{"compound": "epsilon-InSe", "method": "HSE06+D3", "volume [Å³ per atom]": 30.1}
{"compound": "InSBr", "space_group": "Pmn21, no. 31", "method": "r²SCAN+D4", "theoretical smallest direct gap [eV]": 2.042}
{"compound": "Y3Zn2Ga", "space_group": "P4/mmm, no. 123", "method": "r²SCAN+SOC", "volume [Å³ per atom]": 22.7}
{"compound": "CaYIr2", "space_group": "P4/mmm", "method": "DFT-PBEsol", "remark": "without LO-TO splitting", "highest zone-center phonon frequency [cm⁻¹]": 261}
{"compound": "Li2CuRh3S6", "space_group": "R-3, no. 148", "method": "PBEsol0", "theoretical band gap [eV]": 2.25}
{"compound": "Zn2SnSe4", "space_group": "I-42m", "method": "SG4", "volume [Å³ per atom]": 24.8}
{"compound": "TiNbF6", "space_group": "Fm-3m, no. 225", "method": "WC", "volume [Å³ per atom]": 16.2}
{"compound": "Sc6YInO12", "space_group": "R-3, no. 148", "method": "DFT-PBEsol", "volume [Å³ per atom]": 12.3}
{"compound": "B2CTe", "space_group": "I-42d, no. 122", "method": "PET-OMat-S (machine-learned potential)", "formation energy [eV per atom]": 0.47}
{"compound": "SrMg4SO4", "space_group": "C2/m, no. 12", "method": "DFT-r2SCAN", "volume [Å³ per atom]": 13.0}
{"compound": "Ag2GeS3", "space_group": "Cmc21, no. 36", "method": "DFT-r2SCAN", "formation energy [eV per atom]": -0.32, "experimental value": "formation enthalpy = -198 kJ/mol (298 K, EMF)"}
{"compound": "zinc-blende InBi", "method": "DFT-r2SCAN", "highest zone-centre vibration of the computed cell [cm⁻¹]": 144.4, "Poisson's ratio (Hill average)": 0.302, "longitudinal speed of sound in a polycrystal [km/s]": 2.891, "transverse speed of sound in a polycrystal [km/s]": 1.540, "elastic Debye temperature [K]": 151.6, "experimental value": "InBi (P4/nmm): Debye temperature = 139.8 K (calorimetric, low-temperature specific heat)"}